We ran PBE+D3(BJ) on an ultrathin sheet of bismuth tellurochloride in P6$_3$mc, No. 186 (3 layers) (remark: doubtful) and found that its IP is 6.85 eV.
We ran DFT-PBE on α′-Ag$_3$In in Pm-3m, No. 221 and found that its formation energy from the elements is -0.03 eV atom⁻¹.
When PdPt$_3$ in Pm-3m, No. 221 is calculated with MACE-MPA-0 (machine-learned potential), the formation energy from the elements is -0.03 eV atom⁻¹.
We ran DFT (LDA) on a sheet of Ti2Te2P in R-3m (3 layers) and found that its E$_{vac}$ − E$_F$ is 5.21 eV.
When Al12SbP3As8 in Cm is calculated with DFT (LDA) (remark: doubtful: it includes the strain energy of another functional's geometry), the formation energy from the elements is -0.48 eV atom⁻¹.
When a neutral Mo antisite on the vanadium site in MoS$_2$Se$_2$V in P-6m2, No. 187 (24-atom cell, from the pure elements) is calculated with optB88-vdW (remark: doubtful: it includes the strain energy of another functional's geometry), the E$_f$ is 0.53 eV.
When CdNiS$_2$ in P3m1, No. 156 is calculated with DFT-PBE (remark: doubtful: the average over energy may be far from the value at the Fermi level itself, and can even change the other way), the N(E) within ~0.4 eV of E$_F$ is 0.685 states/eV per atom and the spin polarization ratio near the Fermi energy is -32.57 %.
When a neutral H interstitial in CaZn2P2 in P-3m1 (30-atom cell) is calculated with DFT-PBEsol, the greatest distance moved by any host atom is 0.531 angstrom.
We ran PBE+D3(BJ) on a (110)-oriented CsK$_3$ surface in P4/mmm, No. 123 (15.1 Å film) (remark: doubtful: it includes the strain energy of another functional's geometry) and found that its E$_{surf}$ is 0.11 J m-2.
We ran DFT-r2SCAN on C$_5$Hf$_4$Ti$_4$ in C2/m, No. 12 and found that its mean nearest-neighbour (NN) distance of hafnium for a coordination number of 3 is 2.229 angstrom and its mean nearest-neighbour (NN) distance of titanium for a coordination number of 3 is 2.166 angstrom.
When substitutional Ga on the Si site (site 3 of 4) in Si$_7$Sn in P-4m2, No. 115 (14.3% Ga) is calculated with DFT-r2SCAN, the cell parameter a is 3.920 angstrom, the lattice parameter c is 11.52 angstrom and the doped-site bond distance d$_{avg}$, averaged over the 4 nearest neighbours is 2.440 angstrom.
When substitutional Bi on the Si site in β-yttrium pyrosilicate in C2/m, No. 12 (1 in 6) is calculated with MACE-MPA-0 (machine-learned potential), the substitution energy is 7.11 eV.
When a (110)-oriented CuHfRuTi surface in P4mm, No. 99 (6.6 Å film) is calculated with DFT-PBEsol, the mean nearest-neighbour distance is 2.585 angstrom, the vertical distance between the film's topmost and bottommost nuclei is 4.585 angstrom and the closest atom–atom distance is 2.490 angstrom.
We ran DFT-r2SCAN on a (100)-oriented GeTeTh surface in I4/mmm, No. 139 (8.3 Å film) and found that its mean nearest-neighbour distance is 2.946 angstrom, its vertical distance between the film's topmost and bottommost nuclei is 7.222 angstrom and its closest atom–atom distance is 2.596 angstrom.
We ran WC on IrPt$_3$Si$_4$ in Cm, No. 8 (remark: doubtful: it includes the strain energy of another functional's geometry) and found that its formation energy from the elements is -0.75 eV atom⁻¹.
We ran DFT-PBE on a (100)-oriented AuCoZr$_4$ surface in I422, No. 97 (6.7 Å film) and found that its N(E) within ~0.2 eV of E$_F$ is 1.286 states/eV per atom.
We ran optB88-vdW on a neutral Mg antisite on the Ge site in GeMg$_2$O$_6$Si in R3, No. 146 (40-atom cell, from the pure elements) (remark: doubtful: it includes the strain energy of another functional's geometry) and found that its E$_f$ is 1.92 eV.
We ran DFT (LDA) on Ni2P in P-62m (remark: doubtful: it includes the strain energy of another functional's geometry) and found that its formation energy from the elements is -0.55 eV atom⁻¹. In experiments on Ni2P (P-62m), the formation enthalpy is -44 kcal/mol (298 K).
When Na3N in P6/mmm is calculated with AM05, the average volume per atom is 20.6 Å³ per atom. In the lab, Na3N (Pm-3m) shows a volume of 26.37 Å³/atom (293 K, diffraction).
We ran PBE+D3(BJ) on Cl$_{18}$Ge$_2$Pb$_3$Si in R32, No. 155 and found that its formation energy from the elements is -1.04 eV atom⁻¹.
We ran HSE06@PBE on a (100)-oriented magnesium metasilicate surface in C2/m, No. 12 (10.4 Å film) and found that its electron affinity χ is 3.08 eV.
We ran DFT-PBE on the (001) surface of ScAlO3 in C2/m (6.4 Å film) and found that its electron affinity χ is 2.33 eV.
We ran DFT-PBE on a neutral Ge vacancy in zirconium germanate in Cmmm, No. 65 (24-atom cell, from the pure elements) (remark: doubtful: it includes the strain energy of another functional's geometry) and found that its E$_f$ is 9.17 eV.
When a (010)-oriented tungsten diphosphide surface in Cmc2$_1$, No. 36 (16.8 Å film) is calculated with DFT-PBE, the E$_{vac}$ − E$_F$ is 4.92 eV.
When a neutral Be vacancy (site 1 of 3) in Be$_3$Cu in C2/m, No. 12 (24-atom cell) is calculated with DFT (LDA), the mean radial shift ⟨Δr⟩ of the defect's first neighbours (negative if inward) is -0.029 angstrom and the greatest distance moved by any host atom is 0.198 angstrom.
We ran DFT-PBE on Al$_4$As$_2$GaP$_3$ in P1, No. 1 and found that its calculated energy gap is 1.50 eV.
We ran DFT-r2SCAN on substitutional Al on the Si site (site 6 of 7) in GeMoSi$_7$W$_3$ in Pm, No. 6 (14.3% Al) and found that its cell parameter a is 4.588 angstrom, its cell parameter along the b axis is 4.560 angstrom, its lattice parameter c is 7.919 angstrom, its doped-site bond distance d$_{avg}$, averaged over the 10 nearest neighbours is 2.656 angstrom and its relative change in volume per atom is 1.343 %.
We ran DFT-PBEsol on Sn2GeSi in P3m1 and found that its N(E) within ~0.4 eV of E$_F$ is 0.166 states/eV per atom.
When the (010) surface of monoclinic NaOH in P21/m (10.1 Å film) is calculated with SevenNet-l3i5 (machine-learned potential) (remark: doubtful), the E$_{surf}$ is 0.38 J m-2.
We ran DFT-PBEsol on L12 LaPd$_3$ and found that its formation energy from the elements is -0.77 eV atom⁻¹.
When a neutral Sn vacancy in CGe$_6$Sn in P3m1, No. 156 (32-atom cell) is calculated with PBE+D3, the N(E) within ~0.4 eV of E$_F$ is 0.182 states/eV per atom.
We ran revPBE on hexagonal LiZnSb in P63mc and found that its calculated widest gap in the density of states around E$_F$ is 0.390 eV and its calculated E$_{LUMO}$ − E$_{HOMO}$ is 0.390 eV.